PBEsol predicts that Ba2HgGa2O6 (R-3m) (remark: doubtful) has a hole effective mass (harmonic mean over directions) of 1.159 m₀. PBE+D3(BJ) predicts that AgH4SbO4 (P2/m) (remark: doubtful) has a hole effective mass (harmonic mean over directions) of 1.634 m₀. r2SCAN predicts that Cd2HfSnO6 (R3) has a hole effective mass (harmonic mean over directions) of 2.509 m₀. mBJ gives HfSn3O8 (C222, no. 21) (remark: doubtful) a hole effective mass (harmonic mean over directions) of 3.464 m₀. BLYP gives a 2D form of SnPtS4 (uniaxial ε = +3% along the shortest lattice translation) (remark: doubtful) a hole effective mass (harmonic mean over directions) of 1.310 m₀. rSCAN predicts that ordered Sn0.25Si0.75O2 (P-4m2, no. 115) (remark: doubtful) has a hole effective mass (harmonic mean over directions) of 2.319 m₀. PBEsol predicts that lithium zinc orthophosphate (I-4, no. 82) (under uniaxial strain of -2% in the [001] direction) has a hole effective mass (harmonic mean over directions) of 2.781 m₀, a strain energy E_s of 0.654 meV per atom and a uniaxial tensile stress (negative in compression) of -0.781 GPa. PBEsol gives NaBiTi2O6 (I-42m) (remark: doubtful) a hole effective mass (harmonic mean over directions) of 1.985 m₀. PBE+D3(BJ) predicts that MoSSe (Cm, no. 8) ((100)-plane biaxial strain: +0.5%) has a hole effective mass (harmonic mean over directions) of 0.808 m₀, a strain energy E_s of 0.607 meV per atom and an average of the two in-plane principal stresses (tension taken as positive) of 1.222 GPa. PBEsol predicts that lutetium scandium oxide (P3m1, no. 156) has a hole effective mass (harmonic mean over directions) of 0.843 m₀. PBE predicts that ordered Ge0.5Si0.5S2 (I-4, no. 82) (under uniaxial strain of +2.4% in the [110] direction) (remark: doubtful) has a hole effective mass (harmonic mean over directions) of 1.351 m₀. In experiments on NiPS3 (C2/m), the ordered moment is 1.05 μB (monoclinic layered honeycomb, for Ni, quoted from earlier experiment). PBE+D3(BJ) gives NiPS3 (C2/m) a hole effective mass (harmonic mean over directions) of 0.755 m₀ and a maximum local spin moment of 1.079 Bohr magnetons. r2SCAN predicts that ordered Ge0.5Si0.5O2 (P2/c, no. 13) ((001)-plane biaxial strain: +2%) (remark: doubtful) has a hole effective mass (harmonic mean over directions) of 1.383 m₀. r2SCAN predicts that Sc2GeSiO7 (Cm, no. 8) (remark: doubtful) has a hole effective mass (harmonic mean over directions) of 2.942 m₀. PBE gives a 2D form of HfSSe a hole effective mass (harmonic mean over directions) of 0.197 m₀. PBEsol gives In2Ga3AlP6 (Cm, no. 8) a hole effective mass (harmonic mean over directions) of 0.277 m₀. PBE+D4 predicts that ordered CdS0.5Se0.5 (P3m1, no. 156) ((0001)-plane biaxial strain: +1%, cell clamped out of plane) has a hole effective mass (harmonic mean over directions) of 0.246 m₀, a strain energy E_s of 2.039 meV per atom and an average of the two in-plane principal stresses (tension taken as positive) of 1.169 GPa. PBE gives wurtzite magnesium telluride ((0001)-plane biaxial strain: +0.5%) a hole effective mass (harmonic mean over directions) of 0.456 m₀, a strain energy E_s of 0.305 meV per atom and an average of the two in-plane principal stresses (tension taken as positive) of 0.296 GPa. revPBE predicts that ordered Sn0.75Si0.25O2 (P3m1, no. 156) has a hole effective mass (harmonic mean over directions) of 3.083 m₀. r2SCAN gives Sr3Sn2O7 (I4/mmm, no. 139) a hole effective mass (harmonic mean over directions) of 1.346 m₀. GFN1-xTB (tight binding) predicts that W2Mo2Se7Te (P3m1, no. 156) ((0001)-plane biaxial strain: +3%) has a hole effective mass (harmonic mean over directions) of 0.568 m₀, a strain energy E_s of 17.46 meV per atom and an average of the two in-plane principal stresses (tension taken as positive) of 4.604 GPa. r2SCAN predicts that ordered AlP0.75As0.25 (Pm, no. 6) has a hole effective mass (harmonic mean over directions) of 0.421 m₀, a G_H of 48.98 GPa, an aggregate Young's modulus Y (VRH) of 123.7 GPa, a Poisson's ratio ν_H in the Hill approximation of 0.263 and an estimated Vickers hardness (empirical correlation) of 7.395 GPa. LDA+SOC gives CsKS (F-43m, no. 216) (remark: doubtful) a hole effective mass (harmonic mean over directions) of 2.287 m₀. LAK gives Al2InGaO6 (R3, no. 146) (at p = 2 GPa) (remark: doubtful) a hole effective mass (harmonic mean over directions) of 1.986 m₀. PBEsol gives HfGeO4 (Pmn21) a hole effective mass (harmonic mean over directions) of 3.229 m₀. revPBE+D3(BJ) predicts that ordered GaP0.75As0.25 (Cm, no. 8) (under uniaxial strain of -1.5% in the [010] direction) has a hole effective mass (harmonic mean over directions) of 0.186 m₀. rev-vdW-DF2 predicts that PbZnS2 (R-3m, no. 166) ((0001)-plane biaxial strain: -3%) has a hole effective mass (harmonic mean over directions) of 0.324 m₀, a strain energy E_s of 13.20 meV per atom and an average of the two in-plane principal stresses (tension taken as positive) of -2.841 GPa. PBE gives a sheet of Sc2SeTe2 (+1% uniaxial strain in its plane, at right angles to a shortest lattice vector) a hole effective mass (harmonic mean over directions) of 0.192 m₀, a strain energy E_s of 0.442 meV per atom and a σ_2D (uniaxial, tensile positive) of 0.674 N/m. PBE predicts that LuScSi2O7 (C2, no. 5) has a hole effective mass (harmonic mean over directions) of 2.748 m₀. rev-vdW-DF2 gives Ge4SSeTe2 (Pm) a hole effective mass (harmonic mean over directions) of 0.138 m₀. PBE predicts that Sr2ZrPbO6 (Fm-3m, no. 225) has a hole effective mass (harmonic mean over directions) of 1.268 m₀. vdW-DF2 gives ordered W0.5Mo0.5O3 (Amm2, no. 38) (at p = 1.5 GPa) (remark: doubtful) a hole effective mass (harmonic mean over directions) of 1.742 m₀.